First-principles data

[HSE06 hybrid DFT] hexagonal SSeW (No. 187): theoretical energy band gap = 1.20 eV [measured: SSeW (P3m1): optical gap = 1.9 eV (film, 1 layer, 0 K, photoluminescence)]
[DFT (PBEsol)] Al₂SeTe, 2D form, in-plane ε_xx = ε_yy = -1%: IP = 5.43 eV
[r2SCAN meta-GGA] Cr2HfZrN4 (P2/m), on the lattice of Cr2HfTiN4: net magnetic moment μ = 0.51 μ_B/atom
[MACE-MPA-0 (machine-learned potential)] rhombohedral CCrTi (No. 160) (remark: without LO-TO splitting): ω_max(Γ) = 519 cm^-1
[DFT (PBEsol)] tetragonal AsIn₂N (No. 115): lowest zone-center optical phonon frequency (negative if imaginary) = 72.04 cm^-1
[PBE+D3(BJ)] CsCdBr3 (P63/mmc), +2% uniaxial strain along [11-20], other dimensions held: elastic strain energy = 1.254 meV per atom, uniaxial stress (+ tensile, − compressive) = 0.556 GPa
[DFT (PBEsol)] tetragonal Al₃N₃O₄Ti₂ (No. 119) (remark: doubtful): density of states within about 0.4 eV of the Fermi energy = 0.330 states/eV per atom
[MACE-MPA-0 (machine-learned potential)] Co2NiSn (Fm-3m) (remark: without LO-TO splitting): ω_max(Γ) = 195 cm^-1
[DFT (PBE)] rhombohedral Al₂BaO₆Sn (No. 155), P = 4.5 GPa: theoretical energy band gap = 0.30 eV
[DFT-LDA] hexagonal CSi (No. 194), P = 8 GPa (remark: without LO-TO splitting): ω_max(Γ) = 1066 cm^-1 [measured: CSi (3C (zinc blende), F-43m) at ambient pressure: highest zone-centre phonon = 797.5 cm⁻¹ (292 K, FTIR reflectance)]
[r2SCAN meta-GGA] rhombohedral AlInO₃ (No. 167): CBM effective mass = 0.31 mₑ
[PET-MAD-S 1.6 (machine-learned potential)] rhombohedral CdPbTe₂ (No. 166): B_0 = 43 GPa
[PET-OMAD-S (machine-learned potential)] orthorhombic BaCa₂Sn₂Sr (No. 31): B_0 = 28 GPa
[DFT-LDA] rock-salt LaSe: E_form = -2.04 eV per atom [measured: formation enthalpy = -398.5 kJ/mol (298.15 K, derived from measured atomisation enthalpy, Knudsen effusion mass spectrometry)]
[EAM (force field)] Fe4PtNi5 (P2/m), -4.5% biaxial strain in the (100) plane: V/N = 10.8 Å³ per atom
[PET-OMat-S (machine-learned potential)] Cd5Al3 (Amm2): V/N = 21.3 Å³ per atom